Simulation summary

Calculations on D022-scandium trialuminide with r2SCAN+rVV10 yield a shear modulus of 74 GPa and a Young's modulus of 174 GPa. In the lab, ScAl3 (L1_2, Pm-3m) shows a shear modulus of 68 GPa (298 K). In the lab, ScAl3 (Pm-3m) shows a Young's modulus of 164.2 GPa (polycrystal, ultrasonic pulse echo).
With r²SCAN, we obtain for Sc2Au2Sn (space group #127) a shear modulus of 45 GPa and a Young's modulus of 117 GPa.
With r2SCAN+rVV10, we obtain for Au2HfAl (space group #225) a shear modulus of 24 GPa and a Young's modulus of 69 GPa.
With r²SCAN, we obtain for Ga27As26Te (space group #216) a shear modulus of 36 GPa and a Young's modulus of 91 GPa.
Calculations on Cu26Au (space group Fm-3m) with r²SCAN yield a shear modulus of 59 GPa and a Young's modulus of 157 GPa.
Calculations on nickel (space group #225) with r2SCAN+rVV10 yield a shear modulus of 113 GPa and a Young's modulus of 290 GPa. As measured, it has a shear modulus of 76 GPa (typical value) and a Young's modulus of 200 GPa (annealed).
Calculations on Sr2CuO2Cl (space group #166) with r2SCAN+rVV10 yield a shear modulus of 21 GPa and a Young's modulus of 55 GPa.
Calculations on YCu26 (space group #225) with r²SCAN yield a shear modulus of 47 GPa and a Young's modulus of 128 GPa.
Calculations on Ga27GeAs26 (space group #216) with r²SCAN yield a shear modulus of 42 GPa and a Young's modulus of 105 GPa.
Calculations on Cu26Pb (space group #225) with PBEsol yield a shear modulus of 43 GPa and a Young's modulus of 118 GPa.
Calculations on TaCu26 (space group #225) with r²SCAN yield a shear modulus of 50 GPa and a Young's modulus of 137 GPa.
Calculations on HfAu2Zn (space group #225) with r2SCAN+rVV10 yield a shear modulus of 21 GPa and a Young's modulus of 61 GPa.